lithium cobalt silicide LiCo2Si (Fm-3m, #225), at the lattice parameters of LiRh2Si
functional: r2SCAN meta-GGA
lowest optical phonon at the zone centre (negative if imaginary): 194.2 cm⁻¹

Na2AgCl3 (Immm), +2% biaxial strain in the (001) plane
functional: DFT (PBEsol)
lowest optical phonon at the zone centre (negative if imaginary): 45.92 cm⁻¹

L12 Pd3Sn (Pm-3m)
functional: rev-vdW-DF2
lowest optical phonon at the zone centre (negative if imaginary): 104.2 cm⁻¹

Ca2SbN3 (C2/c, #15)
functional: r2SCAN meta-GGA
lowest optical phonon at the zone centre (negative if imaginary): 123.0 cm⁻¹

TiV2C2 (R-3m)
functional: HSE06 hybrid DFT
lowest optical phonon at the zone centre (negative if imaginary): 157.6 cm⁻¹

TiB3N4 (Pm, #6)
functional: DFT (PBEsol)
lowest optical phonon at the zone centre (negative if imaginary): 201.9 cm⁻¹

L12 Pt3Ag (Pm-3m), -1.6% uniaxial strain along [001]
functional: EAM (force field)
lowest optical phonon at the zone centre (negative if imaginary): 99.86 cm⁻¹

titanium aluminum silicide TiAl2Si (I4/mmm, #139), at the lattice parameters of ZrAl2Si
functional: DFT (PBEsol)
lowest optical phonon at the zone centre (negative if imaginary): 154.9 cm⁻¹
resistivity from phonons at 300 K (in the basal plane): 48.31 μΩ cm
resistivity from phonons at 300 K (along c): 35.14 μΩ cm
electron-phonon coupling constant λ: 0.549
electrons' mean free path at 300 K: 3.644 nm

vanadium cobalt silicide VCoSi (F-43m, #216), +2.4% (001) biaxial strain, out-of-plane dimension fixed
functional: PET-OMat-S (machine-learned potential)
lowest optical phonon at the zone centre (negative if imaginary): 265.7 cm⁻¹

intermetallic Zr3Ga5 (Pmmm, #47)
functional: r2SCAN meta-GGA
lowest optical phonon at the zone centre (negative if imaginary): 84.91 cm⁻¹

zirconium niobium aluminum carbide ZrNb3Al2C2 (P3m1, #156)
functional: PET-OMAD-S (machine-learned potential)
lowest optical phonon at the zone centre (negative if imaginary): 76.61 cm⁻¹

α-cristobalite germanium(IV) oxide (P4_12_12, #92), +2.25% [100] uniaxial strain, lateral dimensions fixed
functional: r2SCAN meta-GGA
lowest optical phonon at the zone centre (negative if imaginary): 69.40 cm⁻¹
mean electronic relative permittivity: 2.740
long-wavelength refractive index (mean over directions): 1.655
expt.: unstrained GeO2 (P42/mnm): electronic permittivity 4.4 (along c); unstrained GeO2 (amorphous): refractive index 1.603 (at 656 nm)

CdCN2 (I-42d), -0.75% biaxial strain in the (100) plane
functional: HSE06 hybrid DFT
lowest optical phonon at the zone centre (negative if imaginary): 32.27 cm⁻¹

Zn2TeSe (Cm), +2.4% biaxial strain in the (001) plane
functional: DFT (PBEsol)
lowest optical phonon at the zone centre (negative if imaginary): 36.62 cm⁻¹

intermetallic YRuIr (Imma, #74), +3% isotropic strain within the (001) plane
functional: DFT (PBEsol)
lowest optical phonon at the zone centre (negative if imaginary): 24.41 cm⁻¹

strontium carbonate (R3m, #160)
functional: MACE-MPA-0 (machine-learned potential)
lowest optical phonon at the zone centre (negative if imaginary): 48.35 cm⁻¹